First-principles data

r²SCAN+rVV10, Reuss's bound at 300 K run on monoclinic Ba₂Ta₄Se₃S₅ (space group No. 6) finished: Reuss bulk modulus at 300 K by r2SCAN = 76.5 GPa
r²SCAN, Reuss's bound at 300 K run on tetragonal BeSiN₂ (space group No. 115) finished: Reuss bulk modulus at 300 K by r2SCAN = 237.6 GPa
r²SCAN, Reuss's bound at 300 K run on hexagonal Re₄Os₅B (space group No. 187) finished: Reuss bulk modulus at 300 K by r2SCAN = 397.0 GPa
r²SCAN, Reuss's bound at 300 K run on orthorhombic ScVCoB₆ (space group No. 51) finished: Reuss bulk modulus at 300 K by r2SCAN = 240.4 GPa
r²SCAN, Reuss's bound at 300 K run on rock-salt MgSe (space group No. 225) finished: Reuss bulk modulus at 300 K by r2SCAN = 62.4 GPa [observed: bulk modulus = 62.8 GPa (powder, energy-dispersive X-ray diffraction under pressure)]
r²SCAN, Reuss's bound at 300 K run on tetragonal LaThCo₄B₄ (space group No. 123) finished: Reuss bulk modulus at 300 K by r2SCAN = 151.3 GPa
r²SCAN, Reuss's bound at 300 K run on rhombohedral NaTi₃N₄ (space group No. 166) finished: Reuss bulk modulus at 300 K by r2SCAN = 171.1 GPa
r²SCAN+rVV10, Reuss's bound at 300 K run on trigonal HfTi₂S₆ (space group No. 162) finished: Reuss bulk modulus at 300 K by r2SCAN = 27.0 GPa
r²SCAN, Reuss's bound at 300 K run on monoclinic Mg₂NbN₃ (space group No. 9) finished: Reuss bulk modulus at 300 K by r2SCAN = 150.7 GPa
r²SCAN, Reuss's bound at 300 K run on Nb5Fe4Pd (space group C2/m) finished: Reuss bulk modulus at 300 K by r2SCAN = 170.9 GPa
r²SCAN, Reuss's bound at 300 K run on orthorhombic Li₃Nb₃Mo₄B₂₀ (space group No. 44) finished: Reuss bulk modulus at 300 K by r2SCAN = 251.8 GPa
r²SCAN, Reuss's bound at 300 K run on BiPO4 (space group P213) finished: Reuss bulk modulus at 300 K by r2SCAN = 49.2 GPa [observed: BiPO4 (P21/c): bulk modulus = 117 GPa (high-pressure powder X-ray diffraction)]